| Compound | Space group | System | Functional | Remark | Net magnetic moment [μB per atom] | experimental value |
|---|---|---|---|---|---|---|
| FeCoPtNi | P4/mmm | - | DFT-PBE | - | 1.35 | Fe0.25Co0.25Ni0.25Pt0.25 (alloy, Fm-3m): saturation moment per atom = 1.456 μB (50 K, isothermal magnetization curve) |
| AlVSe4 | P2/m | - | PBE+D3(BJ) | - | 0.06 | - |
| MnBi2Te4 | - | sheet, two layers, parallel, Te over a deeper Te | r2SCAN+rVV10 | - | 0.71 | - |
| FePtNi2 | P2/m | - | DFT-PBE | - | 1.13 | - |
| AlInMnNi | P4mm | 1 + 1 superlattice | DFT-r2SCAN | - | 0.78 | - |
| Mn2AsP | Pmc21 | 3 + 3 superlattice | DFT-PBEsol | - | 0.66 | - |
| Eu2STe | P4/mmm | - | DFT-PBEsol | - | 3.48 | - |
| VTe2 | - | sheet, two layers, turned 180°, Te over Te | WC | - | 0.33 | - |
| CoI2 | - | sheet, two layers, parallel, I over I | DFT (LDA) | - | 0.34 | - |
| TiGaAl2Sb4 | P-4m2 | - | DFT-r2SCAN | - | 0.12 | - |
| CrFe | P4/nmm | 2 + 2 superlattice | DFT-PBEsol | not the ground state | 0.94 | Fe0.5Cr0.5 (alloy, Im-3m): saturation moment per atom = 0.93 μB (saturation magnetisation at 0 K) |
| hexagonal MnNiGe | P63/mmc | - | optB86b-vdW | - | 0.92 | - |
| CoFe | P-6m2 | - | DFT-PBEsol | doubtful | 0.13 | Fe0.5Co0.5 (Pm-3m): saturation moment per atom = 2.42 μB (magnetization) |
| MnAlSi | P4/nmm | - | BLYP | - | 0.53 | - |
| Ti4CoNiCu2 | P21/m | 2 + 2 superlattice | DFT-PBEsol | - | 0.13 | - |
| CoRuO3 | R3c | - | DFT-PBE | not the ground state | 0.46 | - |